{"compound": "Cu8PtCo2", "space_group": "No. 12", "method": "DFT (r2SCAN)", "E_f [eV/atom]": 0.03}
{"compound": "AgFe2Se2", "space_group": "No. 139", "system": "cell parameters taken from Fe2TlSe2", "method": "revTPSS", "net magnetization [μB/atom]": 1.18}
{"compound": "Li10SiP2Se12", "space_group": "No. 105", "system": "uniaxial strain ε = -1% along [100]", "method": "hybrid DFT (HSE06)", "computed energy gap [eV]": 2.44}
{"compound": "molybdenum tribromide", "space_group": "No. 221", "method": "DFT (r2SCAN)", "remark": "not the ground state; doubtful", "electron spin polarization in an energy window around EF [%]": 100}
{"compound": "SnPt2U", "space_group": "No. 194", "system": "(0001) in-plane biaxial strain of +2.4%, no out-of-plane cell relaxation", "method": "BEEF-vdW", "net magnetization [μB/atom]": 0.61}
{"compound": "Pb2AgLiTe2F2", "space_group": "No. 115", "method": "DFT (r2SCAN)", "E_f [eV/atom]": -1.31}
{"compound": "Co2NiTi", "space_group": "No. 123", "system": "at a pressure of 2.5 GPa", "method": "WC", "electronic density of states near the Fermi level (within about 0.2 eV) [states/eV per atom]": 1.034, "Fermi velocity averaged over the Fermi surface [10⁵ m/s]": 2.319, "electron spin polarization in an energy window around EF [%]": -32.30, "largest atomic spin magnetic moment [μB]": 0.779}
{"compound": "ZrCaTeO6", "space_group": "No. 149", "method": "PET-OMat-S (machine-learned potential)", "C44 [GPa]": 34.00, "Poisson's ratio (Hill)": 0.293, "speed of sound (longitudinal, polycrystalline) [km s⁻¹]": 5.670, "transverse wave speed cT in a polycrystalline solid [km s⁻¹]": 3.066, "Debye characteristic temperature from elastic data [K]": 421.0}
{"compound": "TiMoS4", "space_group": "P-6m2", "system": "+2% biaxial strain in the (0001) plane, other dimensions held", "method": "rev-vdW-DF2", "electronic density of states near the Fermi level (within about 0.2 eV) [states/eV per atom]": 0.350, "total energy per atom referenced to zero strain [meV/atom]": 9.999, "mean in-plane stress σ∥ (positive = tensile) [GPa]": 4.457}
{"compound": "NaCP", "space_group": "Cm", "system": "at 0.5 GPa", "method": "DFT (LDA)", "remark": "doubtful", "hole eff. mass (directional harmonic avg.) [m₀]": 1.570}
{"compound": "tetrachlorosilane", "space_group": "No. 217", "method": "HSE06+D3", "lattice parameter along the a axis [angstrom]": 7.158, "calculated density [g/cm³]": 1.538, "⟨dNN⟩ [angstrom]": 2.016, "shortest bond length from Cl to its first coordination sphere [angstrom]": 2.016, "largest Cl–ligand distance in the first coordination shell [angstrom]": 2.016, "measured": "SiCl4 (phase not stated): density 1.9 g/cm³ (solid)"}
{"compound": "Ca2MgAg4Al3", "space_group": "P-4m2", "method": "DFT (r2SCAN)", "E_f [eV/atom]": -0.24}
{"compound": "ordered VPtSe3.5Te0.5", "space_group": "No. 156", "system": "magnetic moments reversed on every other (10-10) plane", "method": "HSE06+D3(BJ)", "net magnetization [μB/atom]": 0.00}
{"compound": "PbBaO2", "space_group": "No. 123", "method": "HISS", "electron effective mass [m₀]": 0.23}
{"compound": "Sn2PdNi2", "space_group": "No. 156", "method": "DFT (r2SCAN)", "volume per atom [Å³/atom]": 16.3}
{"compound": "Ag3NbO4", "space_group": "I-42m", "method": "MS1", "computed min. direct gap [eV]": 0.695}
{"compound": "HfCu2CaS4", "space_group": "No. 23", "system": "at a pressure of 3 GPa", "method": "SCAN", "computed min. direct gap [eV]": 0.889}
{"compound": "MnNaSi2O6 clinopyroxene", "system": "ferromagnetic", "method": "DFT (r2SCAN)", "largest atomic spin magnetic moment [μB]": 3.715}
{"compound": "calcium sulphate", "space_group": "No. 88", "system": "cell parameters taken from CaSeO4", "method": "GW (G0W0 from PBE)", "computed min. direct gap [eV]": 8.531}
{"compound": "Ba2Mg6Si2Ge", "space_group": "Cm", "method": "DFT (LDA)", "remark": "doubtful: it includes the strain energy of another functional's geometry", "relative energy vs. Amm2 ordering [meV/atom]": 0.060}
{"compound": "Mg3S2Se", "space_group": "P-4m2", "method": "hybrid DFT (HSE06)", "computed min. direct gap [eV]": 3.937}
{"compound": "C3H3BrO2", "space_group": "No. 36", "system": "at a pressure of 4 GPa", "method": "HSE06+D3", "absorption edge at α = 10 μm⁻¹ [eV]": 3.923, "R(589 nm) [%]": 10.07, "index of refraction n for 589 nm light": 1.930, "k at 589 nm": 0.000, "index of refraction n for 193 nm light": 2.112, "k at 193 nm": 0.274}
{"compound": "Au4ScAs2", "space_group": "No. 136", "method": "HSE12s", "computed energy gap [eV]": 0.00}
{"compound": "Bi4CrTe7", "space_group": "No. 12", "system": "(010) in-plane biaxial strain of +1.6%, no out-of-plane cell relaxation", "method": "DFT (PBEsol)", "electronic density of states near the Fermi level (within about 0.4 eV) [states/eV per atom]": 0.269, "electron spin polarization in an energy window around EF [%]": 53.33, "largest atomic spin magnetic moment [μB]": 3.556, "total energy per atom referenced to zero strain [meV/atom]": 3.869, "mean in-plane stress σ∥ (positive = tensile) [GPa]": 1.155}
{"compound": "Cr2Co3Ir3", "space_group": "Fmmm", "method": "DFT (r2SCAN)", "remark": "doubtful", "net magnetization [μB/atom]": 0.04}
{"compound": "NbLuN2", "space_group": "No. 194", "method": "PET-OMAD-S (machine-learned potential)", "E_f [eV/atom]": -1.62}
{"compound": "Ni2Rh4Ti2B", "space_group": "No. 139", "method": "DFT (r2SCAN)", "C33 [GPa]": 333.7, "C44 [GPa]": 90.29, "Poisson's ratio (Hill)": 0.327, "speed of sound (longitudinal, polycrystalline) [km s⁻¹]": 6.224, "transverse wave speed cT in a polycrystalline solid [km s⁻¹]": 3.154, "Debye characteristic temperature from elastic data [K]": 452.2}
{"compound": "Ga3BN3P", "space_group": "Cm", "system": "at 9 GPa", "method": "BEEF-vdW", "volume per atom [Å³/atom]": 11.6}
{"compound": "AlGaN2", "space_group": "P21/m", "method": "rev-vdW-DF2", "electronic density of states near the Fermi level (within about 0.2 eV) [states/eV per atom]": 0.214}
{"compound": "silicon dioxide", "space_group": "No. 227", "method": "DFT (r2SCAN)", "E − E(P41212) [meV/atom]": 13.69}
{"compound": "C8H10N2O6", "space_group": "No. 1", "system": "at a pressure of 3 GPa", "method": "HSE06+D3", "lattice parameter along the a axis [angstrom]": 4.745, "cell parameter along the b axis [angstrom]": 5.018, "unit-cell parameter c [angstrom]": 9.114, "calculated density [g/cm³]": 1.862, "⟨dNN⟩ [angstrom]": 1.109, "shortest bond length from C to its first coordination sphere [angstrom]": 1.076, "measured": "C8H10N2O6 (P1): a = 4.918, b = 5.49, c = 9.532 Å (293 K, X-ray diffraction, on the paper's own axes)"}
{"compound": "Zn4SnS3Se2", "space_group": "No. 44", "method": "hybrid DFT (HSE06)", "computed min. direct gap [eV]": 1.887}